elpasolite Rb2KVF6 was studied in r²SCAN+U (remark: the magnetic order is undecided), where its largest site-resolved magnetic moment equals 1.54 μB, its magnetisation μ0M equals 0.13 T and its E(lowest non-FM order) − E(FM) equals 0.0 meV per magnetic atom.
Within r²SCAN, Eu2YBe2Si4 (Cmmm) is found to have a largest site-resolved magnetic moment of 6.69 μB, a magnetisation μ0M of 0.98 T, an unsigned degree of spin polarisation at EF of 47 % and an E(lowest non-FM order) − E(FM) of 7 meV per magnetic atom.
TlCuMn2Te4 (Imma) was studied in r²SCAN+rVV10, where its largest site-resolved magnetic moment equals 4.33 μB, its magnetisation μ0M equals 0.44 T, its unsigned degree of spin polarisation at EF equals 62 % and its E(lowest non-FM order) − E(FM) equals 5 meV per magnetic atom.
iron trihydride (Pm-3m) was studied in r²SCAN, where its largest site-resolved magnetic moment equals 2.05 μB, its magnetisation μ0M equals 0.00 T, its unsigned degree of spin polarisation at EF equals 0.0 % and its E(lowest non-FM order) − E(FM) equals -145 meV per magnetic atom.
Within r²SCAN+U, Fe2(AsO4)(PO4) (C2) is found to have a largest site-resolved magnetic moment of 3.84 μB, a magnetisation μ0M of 0.00 T and an E(lowest non-FM order) − E(FM) of -12.4 meV per magnetic atom.
lithium osmate (Pnma) was studied in r²SCAN, where its largest site-resolved magnetic moment equals 1.04 μB, its magnetisation μ0M equals 0.00 T and its E(lowest non-FM order) − E(FM) equals -202 meV per magnetic atom.
Within r²SCAN+rVV10, Np4Se7S3 (Pm) is found to have a largest site-resolved magnetic moment of 3.51 μB, a magnetisation μ0M of 0.52 T, an unsigned degree of spin polarisation at EF of 82 % and an E(lowest non-FM order) − E(FM) of 9 meV per magnetic atom.
Within r²SCAN, ScTiAl4 (F-43m) is found to have a largest site-resolved magnetic moment of 0.85 μB, a magnetisation μ0M of 0.10 T, an unsigned degree of spin polarisation at EF of 34 % and an E(lowest non-FM order) − E(FM) of 13 meV per magnetic atom.
WMnP (Pnma) was studied in r²SCAN, where its largest site-resolved magnetic moment equals 2.10 μB, its magnetisation μ0M equals 0.00 T, its unsigned degree of spin polarisation at EF equals 0.0 % and its E(lowest non-FM order) − E(FM) equals -99 meV per magnetic atom.
Within r²SCAN, chromous oxide (P42/mmc) is found to have a largest site-resolved magnetic moment of 2.77 μB, a magnetisation μ0M of 0.00 T and an E(lowest non-FM order) − E(FM) of -317 meV per magnetic atom.
Within r²SCAN+rVV10, CsMnHfAsS2 (Cmcm) is found to have a largest site-resolved magnetic moment of 3.68 μB, a magnetisation μ0M of 0.00 T and an E(lowest non-FM order) − E(FM) of -184.4 meV per magnetic atom.
Within PBE, V5Pd (F-43m) is found to have a largest site-resolved magnetic moment of 1.31 μB, a magnetisation μ0M of 0.24 T, an unsigned degree of spin polarisation at EF of 4 % and an E(lowest non-FM order) − E(FM) of 24 meV per magnetic atom.
CsMn2P2 (I4/mmm) was studied in r²SCAN, where its largest site-resolved magnetic moment equals 3.50 μB, its magnetisation μ0M equals 0.00 T, its unsigned degree of spin polarisation at EF equals 0.0 % and its E(lowest non-FM order) − E(FM) equals -258 meV per magnetic atom. In the lab, it shows an ordered moment of 2.94 μB (for Mn, 3.5 K, neutron powder diffraction).
Within PBE, Gd2Mg3Au5 (R-3m) is found to have a largest site-resolved magnetic moment of 6.97 μB, a magnetisation μ0M of 0.00 T, an unsigned degree of spin polarisation at EF of 0.0 % and an E(lowest non-FM order) − E(FM) of -3 meV per magnetic atom.
LiMnTe2 (Pna21) was studied in r²SCAN, where its largest site-resolved magnetic moment equals 4.08 μB, its magnetisation μ0M equals 0.38 T, its unsigned degree of spin polarisation at EF equals 100 % and its E(lowest non-FM order) − E(FM) equals 22 meV per magnetic atom.
Ca2CuFeO4 (Imma) was studied in r²SCAN+rVV10, where its largest site-resolved magnetic moment equals 3.67 μB, its magnetisation μ0M equals 0.00 T and its E(lowest non-FM order) − E(FM) equals -103.7 meV per magnetic atom.
Within r²SCAN, Zr3MnSb5 (P63/mcm) is found to have a largest site-resolved magnetic moment of 4.03 μB, a magnetisation μ0M of 0.00 T, an unsigned degree of spin polarisation at EF of 0.0 % and an E(lowest non-FM order) − E(FM) of -9 meV per magnetic atom.
Within r²SCAN+U+rVV10, K2Fe4O7 (P-31m) is found to have a largest site-resolved magnetic moment of 3.98 μB, a magnetisation μ0M of 0.00 T and an E(lowest non-FM order) − E(FM) of -275 meV per magnetic atom.
PrCrO4 (I41/amd) was studied in r²SCAN+U (remark: 4f moments left out), where its largest site-resolved magnetic moment equals 0.75 μB, its magnetisation μ0M equals 0.00 T and its E(lowest non-FM order) − E(FM) equals -10 meV per magnetic atom.
Within PBE, Mn3Co3As2S (P-62m) is found to have a largest site-resolved magnetic moment of 2.78 μB, a magnetisation μ0M of 0.90 T, an unsigned degree of spin polarisation at EF of 54 % and an E(lowest non-FM order) − E(FM) of 61 meV per magnetic atom.
iron(IV) fluoride (P21/c) was studied in HSE06, where its largest site-resolved magnetic moment equals 3.13 μB and its magnetisation μ0M equals 0.00 T.
CsCoO2 (Fd-3m) was studied in r²SCAN (remark: the magnetic order is undecided), where its largest site-resolved magnetic moment equals 2.78 μB, its magnetisation μ0M equals 0.16 T and its E(lowest non-FM order) − E(FM) equals -229 meV per magnetic atom. Experiment gives CsCoO2 (Cmce) an ordered moment of 2.628 μB (for Co, 300 K, neutron powder diffraction).
La2CuFeO6 (R-3) was studied in HSE06, where its largest site-resolved magnetic moment equals 3.87 μB, its magnetisation μ0M equals 0.30 T and its E(lowest non-FM order) − E(FM) equals 152 meV per magnetic atom.
Cr2Te4O11 (P21/c) was studied in r²SCAN+U, where its largest site-resolved magnetic moment equals 2.41 μB, its magnetisation μ0M equals 0.00 T and its E(lowest non-FM order) − E(FM) equals -2 meV per magnetic atom.
Within r²SCAN+U, iron difluoride (Pbca) is found to have a largest site-resolved magnetic moment of 3.47 μB, a magnetisation μ0M of 0.00 T and an E(lowest non-FM order) − E(FM) of -15 meV per magnetic atom. Experimentally, FeF2 (P42/mnm) has an ordered moment of 4 μB (for Fe, 23 K). Experimentally, FeF2 (amorphous) has a saturation moment per atom of 1.3 μB (film, approximate; saturated at high field, below 21 K, magnetization).
Rb2Mn3Te4 (Ccce) was studied in r²SCAN+rVV10, where its largest site-resolved magnetic moment equals 4.31 μB, its magnetisation μ0M equals 0.00 T and its E(lowest non-FM order) − E(FM) equals -222 meV per magnetic atom.
Cs2PtCr2S4 (Cmme) was studied in PBE, where its largest site-resolved magnetic moment equals 2.95 μB, its magnetisation μ0M equals 0.00 T and its E(lowest non-FM order) − E(FM) equals -217.6 meV per magnetic atom.
Within r²SCAN, ReMn (Pm-3m) is found to have a largest site-resolved magnetic moment of 2.90 μB, a magnetisation μ0M of 0.91 T, an unsigned degree of spin polarisation at EF of 58 % and an E(lowest non-FM order) − E(FM) of 64 meV per magnetic atom.
Within r²SCAN, MgCo6P4 (P-6m2) (remark: the magnetic order is undecided) is found to have a largest site-resolved magnetic moment of 0.49 μB, a magnetisation μ0M of 0.19 T, an unsigned degree of spin polarisation at EF of 27 % and an E(lowest non-FM order) − E(FM) of 3 meV per magnetic atom.
Within r²SCAN, Ba2TaMoO6 (Cmmm) is found to have a largest site-resolved magnetic moment of 1.30 μB, a magnetisation μ0M of 0.00 T and an E(lowest non-FM order) − E(FM) of -352 meV per magnetic atom.
Y2Fe3Ni (R-3m) was studied in r²SCAN, where its largest site-resolved magnetic moment equals 2.67 μB, its magnetisation μ0M equals 0.74 T, its unsigned degree of spin polarisation at EF equals 52 % and its E(lowest non-FM order) − E(FM) equals 73 meV per magnetic atom.
Within r²SCAN, TmFe2O4 (R-3m) (remark: 4f moments left out; the magnetic order is undecided) is found to have a largest site-resolved magnetic moment of 3.55 μB, a magnetisation μ0M of 0.00 T and an unsigned degree of spin polarisation at EF of 0.0 %.